DFT results

LaAuOS [No. 67] was studied in LDA+U+SOC, where its harmonic average of the effective mass of holes over crystal directions equals 0.252 m_e.
MgBe4SSe4 [No. 160] (+3% biaxial strain parallel to (10-10), zero out-of-plane strain) was studied in DFT-PBEsol, where its harmonic average of the effective mass of holes over crystal directions equals 0.568 m_e, its energy relative to the unstrained structure equals 16.95 meV/atom and its direction-averaged in-plane stress σ_ip (positive for tension) equals 4.801 GPa.
Within TASK, BeCdHgSe3 [No. 8] is found to have a harmonic average of the effective mass of holes over crystal directions of 0.343 m_e.
HfTe2I2 [No. 2] was studied in rev-vdW-DF2, where its harmonic average of the effective mass of holes over crystal directions equals 0.724 m_e.
Measurements on WSe2 (1H monolayer, P63/mmc) find a hole mass of 0.4 m_e (monolayer, doped, scanning SET compressibility). WSe2 (tungsten(IV) selenide) [No. 187] was studied in DFT-r2SCAN, where its harmonic average of the effective mass of holes over crystal directions equals 0.939 m_e.
Within rev-vdW-DF2, MnCdS2 [No. 115] (remark: not the ground state) is found to have a harmonic average of the effective mass of holes over crystal directions of 0.893 m_e, a highest spin magnetic moment among all atomic sites of 4.305 Bohr magnetons and a median of the energy distribution of optical transitions of 4.577 eV.
Within revTPSS, Na3TeF [No. 221] (biaxially strained by +0.5% in the (001) plane) (remark: doubtful) is found to have a harmonic average of the effective mass of holes over crystal directions of 0.799 m_e.
Within DFT-r2SCAN, ordered Cd0.5Zn0.5Se [No. 156] is found to have a harmonic average of the effective mass of holes over crystal directions of 0.325 m_e.
Within DFT-PBEsol, BaSc2S4O12 [No. 2] is found to have a harmonic average of the effective mass of holes over crystal directions of 1.589 m_e.
Within DFT-r2SCAN, GeS2 (germanium disulphide) [No. 122] (biaxially strained by +1% in the (100) plane) (remark: doubtful) is found to have a harmonic average of the effective mass of holes over crystal directions of 0.678 m_e.
SOCl2 (sulfurous oxychloride) [No. 11] was studied in rev-vdW-DF2, where its harmonic average of the effective mass of holes over crystal directions equals 3.276 m_e.
NaCuMnSe2 [No. 8] (biaxially strained by +0.8% in the (001) plane) was studied in DFT-PBEsol (remark: doubtful), where its harmonic average of the effective mass of holes over crystal directions equals 0.348 m_e.